Calculated properties

| formula | space group | case | functional | remark | result | lab value |
|---|---|---|---|---|---|---|
| B2 Li1 Rh1 | P-6m2, #187 | C substitutional on B, site fraction 1/12 | r²SCAN | - | unit-cell parameter a 3.748 Å; lattice parameter c 3.179 Å; avg. dopant–NN distance (2 neighbors) 1.487 Å; atomic volume change ΔΩ/Ω_0 -0.275 % | - |
| LaRhO3 | Pnma | Sr substituting for La, 25% Sr | PBEsol | - | unit-cell parameter a 5.746 Å; unit-cell parameter b 7.790 Å; lattice parameter c 5.441 Å; avg. dopant–NN distance (8 neighbors) 2.573 Å; atomic volume change ΔΩ/Ω_0 -0.646 % | - |
| GaAl5P6 | Cm | neutral Al vacancy (site 2 of 5), 36-atom cell, from the pure elements | LDA | doubtful: it includes the strain energy of another functional's geometry | ΔE_f 5.37 eV | - |
| TaGe2 | P6222 | - | PET-OMAD-S (machine-learned potential) | - | volume 15.8 Å^3/atom | volume = 15.79 Å³/atom (diffraction) |
| Mo3B2 | P4/mbm | - | r²SCAN | - | unit-cell parameter a 6.006 Å; lattice parameter c 3.150 Å | a = 6, c = 3.1 Å (tetragonal) |
| SnGe3Se4 | Pm | - | revPBE | - | theoretical bandgap energy 0.58 eV | - |
| Mg2ZnO3 | P-3m1 | - | PBEsol+D3(BJ) | - | theoretical largest energy gap near the Fermi level 3.128 eV; theoretical HOMO-LUMO energy gap ΔE_HL 3.128 eV | - |
| InGa3Te2SeS | Cm | - | r2SCAN+D3(BJ) | - | E_f -0.49 eV atom⁻¹ | - |
| B2 Fe1 Ni1 | Pmn2₁, #31 | (010) surface plane, 15.6 Å thick film | PBEsol | doubtful: it includes the strain energy of another functional's geometry | surface energy 2.85 J/m² | - |
| Al4 Ga3 Tl1 | R-3m, #166 | - | PBEsol | doubtful: the cell and its end members may not have kept one structure | mixing enthalpy with respect to R-3m GaAl and R-3m TlAl 52.20 meV per atom | - |
| Sn | P6₃/mmc, #194 | (0001) surface plane, 15.4 Å thick hydrogen-passivated film | PBE | - | film thickness t between the outermost non-hydrogen atom centers 12.34 Å; smallest separation between two non-hydrogen atoms 2.860 Å | - |
| Hf3 S5 Se1 | P3m1, #156 | - | HSE06@PBE | - | theoretical largest energy gap near the Fermi level 1.272 eV; theoretical HOMO-LUMO energy gap ΔE_HL 1.272 eV | Hf3 S5 Se1 (alloy, P-3m1): band gap = 1.73 eV (300 K, optical absorption edge) |